compound & symmetry & case & experiment & functional & result \\
\hline
PdAuBi8 & C222 & -2% biaxial strain in the (100) plane & - & DFT (PBEsol) & N(E) within ~0.2 eV of E_F 0.577 states/eV per atom; energy relative to the unstrained structure 5.674 meV atom⁻¹; average in-plane normal stress (+ tensile, − compressive) -1.678 GPa \\
CoFe2O4 & Fd-3m & +1.5% biaxial strain in the (001) plane, other dimensions held & - & rigid-ion Morse (force field) & energy relative to the unstrained structure 5.426 meV atom⁻¹; average in-plane normal stress (+ tensile, − compressive) 5.433 GPa \\
Al3N2Sb & No. 156 & - & - & DFT (PBE) & volume 15.7 Å^3/atom \\
NbWTe4 & - & 2D form, biaxial in-plane strain ε = +2% & - & DFT (PBE) & mean NN distance 2.765 angstrom; thickness t measured between outermost atomic centres 3.753 angstrom; shortest bond length from Nb to its first coordination sphere 2.805 angstrom; longest Nb–neighbour distance in the first coordination sphere 2.846 angstrom \\
ZrFe6Si6 & No. 65 & uniaxial strain ∥ [1-100]: +2.25%, transverse dimensions constant & - & DFT (r2SCAN) & calculated E_g 0.00 eV \\
Ag2AuSn & No. 6 & at the lattice parameters of Ag2CuSn & - & DFT (PBEsol) & mean NN distance 2.829 angstrom; average nearest-neighbor distance at the 12-coordinate Au site 2.880 angstrom \\
ordered Hg0.5Cd0.5Se & No. 156 & - & - & DFT (PBEsol) & K_0 52 GPa \\
beta-PbO2 & P42/mnm & - & volume 13.87 Å³/atom (diffraction) & PW91 & volume 15.3 Å^3/atom \\